Simulation summary

Experimentally, GeTe (R3m) has a shear modulus of 23.4 GPa (ultrasonic pulse-echo time of flight), a Young's modulus of 50.9 GPa (resonant ultrasound spectroscopy at room temperature) and a Poisson's ratio of 0.27 (resonant ultrasound spectroscopy at room temperature). With PBE0, we obtain for alpha-GeTe (space group No. 160) an isotropic shear modulus of 25.4 GPa, an effective isotropic Young modulus Y of 60.9 GPa, a Poisson's ratio (polycrystalline average) of 0.198, an elastic tensor component C11 of 92.7 GPa, an elastic tensor component C12 of 20.2 GPa and an elastic tensor component C13 of 19.8 GPa.
In experiments on Li (Im-3m), the shear modulus is 4.2 GPa (β (bcc, A2)), the Young's modulus is 11.4 GPa (β (bcc, A2)), the Poisson's ratio is 0.36 (bcc, polycrystal, derived from measured elastic moduli), the C11 is 13.1 GPa (A2, single crystal, 298 K, adiabatic) and the C12 is 11.4 GPa (bcc, 298 K). Calculations on cubic Li (space group No. 229) with vdW-DF2 yield an isotropic shear modulus of 4.31 GPa, an effective isotropic Young modulus Y of 11.8 GPa, a Poisson's ratio (polycrystalline average) of 0.366, an elastic tensor component C11 of 15.5 GPa, an elastic tensor component C12 of 14.2 GPa and an elastic tensor component C13 of 14.2 GPa.